First-principles data

Crystal  Symmetry  Case  Functional  Remark  Result  expt.
β-Si3N4  P63/m  Ge substituting for Si, 1 in 12  r²SCAN  -  calculated largest spacing between adjacent energy levels near the Fermi level 4.576 eV; calculated electronic gap between occupied and empty levels 4.576 eV  undoped Si3N4 (amorphous): band gap 5.0 eV (stoichiometric)
TiVRuC  P-3m1, #164  Cl dopant on a C site (next to 6 Ti), 1/8 substitution  PET-OMAD-S (machine-learned potential)  -  substitution energy E_sub 1.61 eV  -
Sn3SiC4  P-43m, #215  -  PBEsol  -  effective mass of electrons 0.72 m0  -
CoNiB2  Amm2  -  PBE  doubtful: it includes the strain energy of another functional's geometry  E_form -0.30 eV per atom  -
Sb2Se3  -  Ge substituting for Sb (6-fold site) in a sheet, 4.17% Ge  PW91  -  total magnetic moment per cell 1 Bohr magnetons; largest single-site spin moment (m_max) 0.190 Bohr magnetons  -
HfSnSe2Te2  Pm  sheet, 2 layers  rev-vdW-DF2  doubtful  electronic DOS in a window of about ±0.2 eV centered on the Fermi energy 0.255 states/eV per atom  -
nickel monosilicide  Pmmn, #59  (010) facet, 11.4 Å thick film  r²SCAN  -  E_surf 1.78 J m⁻²  -
Fe6Sn3Si2Ge  P-6m2, #187  -  PET-OMat-S (machine-learned potential)  -  single-crystal elastic constant C44 51.94 GPa; highest Γ-point phonon frequency of the simulation cell 351.6 1/cm; energy relative to the composition-weighted average of Fe2SnGe and Fe2SnSi in their P-6m2 forms -12.89 meV/atom  -
MgGeTi2O6  R3, #146  -  MACE-MPA-0 (machine-learned potential)  -  average volume per atom 11.4 A^3/atom  -
hexagonal tantalum diboride  -  neutral H in an interstitial position, periodic cell with 24 atoms  PBE  -  electronic DOS in a window of about ±0.4 eV centered on the Fermi energy 0.311 states/eV per atom  -
SbVSe4  Imma, #74  (110) facet, 7.7 Å thick film  SevenNet-l3i5 (machine-learned potential)  -  E_surf 0.04 J m⁻²  -
Ba2ZrSnO6  P4/mmm  neutral Zr interstitial, 30-atom cell  PBEsol  -  calculated largest spacing between adjacent energy levels near the Fermi level 1.467 eV; calculated electronic gap between occupied and empty levels 0.333 eV  undoped BaZr0.5Sn0.5O3 (alloy, Pm-3m): band gap 4.2 eV (UV-vis diffuse reflectance at room temperature)
Fe2NiC  Cc  -  PBE  -  electronic DOS in a window of about ±0.4 eV centered on the Fermi energy 0.910 states/eV per atom; spin polarization P close to the Fermi level -40.23 %; largest single-site spin moment (m_max) 1.720 Bohr magnetons  -
YSc2In2N5  Immm, #71  (010) facet, 9.3 Å thick film  PBEsol  -  valence band maximum below the vacuum level 3.99 eV  -
NaLi2Ga3S3Se3  P31m, #157  -  MACE-MPA-0 (machine-learned potential)  -  average volume per atom 19.0 A^3/atom  -
LaTe3  -  neutral La vacancy in a sheet, 32-atom cell, Te-rich  PBEsol  -  formation energy E_f 1.99 eV  -
FeCo2Si  Fm-3m, #225  -  CHGNet 0.3.0 (machine-learned potential)  -  average volume per atom 11.1 A^3/atom  -
NbSiC2  R3m, #160  (11-20) facet, 6.4 Å thick film  PET-MAD-S 1.6 (machine-learned potential)  -  E_surf 2.07 J m⁻²  -
fct CoPt  -  -  PBE  -  average volume per atom 13.5 A^3/atom  volume 13.34 Å³/atom (diffraction)
HfZrN2  Pmma  -  PBEsol  -  bulk modulus K 275 GPa  -
B2 AlRh  -  Mo dopant on an Al site, 6.25% Mo substitution  PBE  doubtful  electronic DOS in a window of about ±0.4 eV centered on the Fermi energy 0.526 states/eV per atom  -
SnSiGe2O8  P-1, #2  -  PBEsol  -  mean Ge–neighbor distance (6 nearest neighbors) 1.906 Å  -
RuIr3Si8  Cmmm, #65  -  MACE-MPA-0 (machine-learned potential)  -  E_form -0.45 eV per atom  -
V2TaNbO8  C222, #21  -  r²SCAN  doubtful  electronic DOS in a window of about ±0.4 eV centered on the Fermi energy 0.295 states/eV per atom; spin polarization P close to the Fermi level 86.70 %  -